DFT results

With MACE-MPA-0 (machine-learned potential), we obtain for Be2Mg5ZnS8 in C2 a volume of 20.3 A^3/atom.
With HISS, we obtain for Hg8S6TeSe in Cm, No. 8 a volume of 26.8 A^3/atom.
With DFT-PBEsol, we obtain for Sn2SiTeSe2S in Cm, No. 8 a volume of 29.3 A^3/atom.
Calculations on Y3Zn2Ag in P-3m1 with DFT-PBEsol yield a volume of 22.2 A^3/atom.
With SevenNet-0 (machine-learned potential), we obtain for In5P3As2 in R-3m, No. 166 a volume of 22.1 A^3/atom.
With DFT-HSE06, we obtain for Zn2OSe in I-42d, No. 122 a volume of 16.7 A^3/atom.
Calculations on Cs6AgAuO2 in P-6m2 with DFT-HSE06 yield a volume of 42.3 A^3/atom.
Calculations on Co3Ag in P-6m2, No. 187 with DFT-r2SCAN yield a volume of 12.5 A^3/atom.
With DFT-r2SCAN, we obtain for Hf8Al in I4/mmm, No. 139 a volume of 21.4 A^3/atom.
Calculations on Co4Ni in Immm with DFT-PBEsol yield a volume of 10.4 A^3/atom.
With DFT-PBEsol, we obtain for Na2InRhSe4 in P2/m, No. 10 a volume of 22.0 A^3/atom.
With DFT-r2SCAN, we obtain for Na2Li2ZrS4 in C2/m a volume of 20.9 A^3/atom.
Calculations on Cd2Sn2As3P in Fmm2, No. 42 with MS-PBEl yield a volume of 28.0 A^3/atom.
Calculations on HfTi3Pt6 in Amm2 with MACE-MPA-0 (machine-learned potential) yield a volume of 16.5 A^3/atom.
With PET-OMat-S (machine-learned potential), we obtain for RhCo4 in R-3m a volume of 11.7 A^3/atom.
With DFT-HSE06, we obtain for TlScO2 in Ima2, No. 46 a volume of 18.3 A^3/atom.
Calculations on perovskite-type CeRh3B with DFT-PBEsol yield a volume of 14.6 A^3/atom. Measurements on CeRh3B (Pm-3m) find a volume of 14.56 Å³/atom (diffraction).
With DFT-r2SCAN, we obtain for Zr4C2SbS in P-6m2, No. 187 a volume of 16.8 A^3/atom.
Calculations on Zr2N2O in I4/mmm, No. 139 with DFT-PBEsol yield a volume of 17.5 A^3/atom.
With DFT-PBEsol, we obtain for KB2PO6 in P-1 a volume of 10.7 A^3/atom.
Calculations on MgTi in P4/nmm, No. 129 with DFT-r2SCAN yield a volume of 19.4 A^3/atom.
Calculations on La3CSb in P63/mmc, No. 194 with DFT-PBEsol yield a volume of 25.9 A^3/atom.
Calculations on SnPt2STe5 in Cm with r2SCAN+D3(BJ) yield a volume of 26.1 A^3/atom.
Calculations on Ni3MoAl2B4 in Cm, No. 8 with SevenNet-l3i5 (machine-learned potential) (remark: doubtful: it relaxed to a cell whose proportions differ from the given one's by over 8%) yield a volume of 10.0 A^3/atom.
With DFT-PBEsol, we obtain for MoNiGe in Pnma a volume of 13.2 A^3/atom.
Calculations on AsNbO4 in P-1, No. 2 with HSE06+D3 yield a volume of 13.9 A^3/atom.
With DFT-r2SCAN, we obtain for Zn4InGaMg2 in P-1, No. 2 a volume of 17.9 A^3/atom.
Calculations on Ta4W5Mo in P4/mmm, No. 123 with DFT-PBEsol yield a volume of 16.3 A^3/atom.
Calculations on In2BiSe3S in C2/m, No. 12 with DFT-PBEsol yield a volume of 28.1 A^3/atom.
With PBEsol+D3, we obtain for Mg3Zn2CdSe3Te3 in Cm a volume of 27.9 A^3/atom.
Calculations on Rb2PbSnGeSe4 in Cm, No. 8 with DFT-HSE06 yield a volume of 31.8 A^3/atom.
With PET-OMat-S (machine-learned potential), we obtain for Mg3LaY2Ag3 in Amm2 a volume of 24.6 A^3/atom.